Calculated properties

Task: estimate the GGA-PBE result for cubic Al₄As₃P (space group P4̄3m, cubic) (remark: without LO-TO splitting).
Answer: highest optical phonon frequency at Γ 385 1/cm

Task: estimate the r2SCAN meta-GGA result for AgCoF4 (space group P213).
Answer: largest atomic spin magnetic moment 3.030 μ_B

Task: estimate the GGA-PBEsol result for trigonal indium aluminum nitride (InAlN₂) (space group P3m1, trigonal).
Answer: calculated direct gap E_g,dir 0.928 eV
Experimentally, Al0.5In0.5N (alloy, wurtzite, P63mc) has an optical gap of 2.56 eV (film, sputtered on sapphire, degenerate n-type 10^20-10^21 cm-3, Burstein-Moss shifted).

Task: estimate the GGA-PBEsol result for orthorhombic Ti-Ta compound TiTa (space group Pmm2, orthorhombic).
Answer: calculated density 11.08 g/cc, mean distance to the closest neighbouring atom 2.693 Å, a-axis lattice constant 2.736 Å, b 4.645 Å, unit-cell parameter c 8.095 Å and mean first-shell distance at the Ta site 2.953 Å

Task: estimate the r2SCAN meta-GGA result for trigonal gallium aluminum arsenide (GaAl₂As₃) (space group P3m1, trigonal).
Answer: cell volume per atom 22.8 Å^3/atom

Task: estimate the PET-MAD-S 1.6 (machine-learned potential) result for rhombohedral scandium indium gallium nitride (Sc₂InGa₂N₅) (space group R3̄m, rhombohedral) (+2.25% (0001) biaxial strain).
Answer: cell volume per atom 11.1 Å^3/atom

Q: What does GGA-PBE give for trigonal Mn-Fe-Pt-Pd compound MnFePtPd₉ (space group P3m1, trigonal)?
A: The magnetization M is 0.85 μB per atom.

Q: What does GGA-PBEsol give for MgInGaO4 (space group R3m)?
A: The cell volume per atom is 11.7 Å^3/atom.

Task: estimate the GGA-PBE result for Cu2InAlO4 (space group P-31m).
Answer: calculated density 5.683 g/cc, mean distance to the closest neighbouring atom 1.926 Å, a-axis lattice constant 5.397 Å and unit-cell parameter c 11.57 Å

Q: What does MACE-MPA-0 (machine-learned potential) give for tetragonal lanthanum manganese iron oxide (La₂MnFeO₆) (space group P4/mmm, tetragonal) (at a pressure of 5 GPa)?
A: The cell volume per atom is 12.0 Å^3/atom.

Task: estimate the GGA-PBEsol result for orthorhombic indium gallium aluminum antimonide (InGaAlSb₃) (space group Imm2, orthorhombic).
Answer: cell volume per atom 30.8 Å^3/atom

Task: estimate the GGA-PBE result for hexagonal cadmium sulfide.
Answer: bulk modulus K 53 GPa
Measurements on CdS (P63mc) find a bulk modulus of 62.7 GPa (greenockite, single crystal, 298 K, adiabatic).

Q: What does GGA-PBE give for orthorhombic TaSiCSn (space group Pmm2, orthorhombic) (remark: doubtful)?
A: The DOS within ~0.2 eV of E_F is 0.630 states/eV per atom and the mean Fermi velocity ⟨v_F⟩ is 3.096 10⁵ m/s.

Task: estimate the GGA-PBE result for monoclinic MoW₂GeSi₅ (space group Cm, monoclinic) (uniaxial [001] strain of +1.5%).
Answer: maximum distance from Ge to its first-shell neighbors 2.704 Å and average lateral strain -0.293 %

Task: estimate the RPBE result for tetragonal barium platinum silicide (BaPtSi₃) (space group I4mm, tetragonal) (uniaxial [001] strain of -1.5%, laterally clamped).
Answer: DOS within ~0.2 eV of E_F 0.361 states/eV per atom, strain-induced change in total energy 2.110 meV/atom and σ (uniaxial, tension positive) -2.170 GPa

Task: estimate the GGA-PBE result for tetragonal hafnium ruthenium platinum silicide (HfRuPtSi₂) (space group I4̄m2, tetragonal).
Answer: cell volume per atom 15.6 Å^3/atom

Q: What does SevenNet-l3i5 (machine-learned potential) give for tetragonal zinc bismuth oxide (ZnBi₂O₆) (space group P4₂/mnm, tetragonal)?
A: The bulk modulus K is 112 GPa.

Q: What does HSE06@PBE give for a 2D sheet of Sb₂Te₃ (antimony telluride)?
A: The calculated direct gap E_g,dir is 1.157 eV.

Task: estimate the r2SCAN meta-GGA result for tetragonal TiCoSbO₆ (space group P4₂nm, tetragonal).
Answer: magnetization M 0.00 μB per atom

Task: estimate the CHGNet 0.3.0+D3(BJ) (machine-learned potential) result for AuHO (space group Aem2) (-0.8% biaxial strain in the (100) plane).
Answer: cell volume per atom 12.2 Å^3/atom

Q: What does GGA-PBE give for face-centered cubic cobalt (uniaxial [111] strain of +1.5%)?
A: The DOS within ~0.2 eV of E_F is 1.195 states/eV per atom, the mean Fermi velocity ⟨v_F⟩ is 3.649 10⁵ m/s, the electron spin polarization in an energy window around E_F is -74.90 %, the largest atomic spin magnetic moment is 1.684 μ_B, the strain-induced change in total energy is 2.423 meV/atom and the σ (uniaxial, tension positive) is 4.996 GPa.
As measured, Co (cubic close-packed (fcc), nanocrystalline, Fm-3m) has an ordered moment of 1.8 μB (film, 21.6 nm, for Co, 300 K, SQUID magnetometry).

Task: estimate the GGA-PBE result for orthorhombic La-Ni-In compound LaNi₂In₄ (space group Pnma, orthorhombic).
Answer: magnetization M 0.00 μB per atom

Task: estimate the r2SCAN meta-GGA result for SnCdSe2 (space group P4/mmm).
Answer: DOS within ~0.2 eV of E_F 0.170 states/eV per atom

Task: estimate the HSE06 hybrid DFT result for K2TaVO6 (space group Amm2) (-2.25% biaxial strain in the (001) plane, other dimensions held).
Answer: calculated direct gap E_g,dir 3.878 eV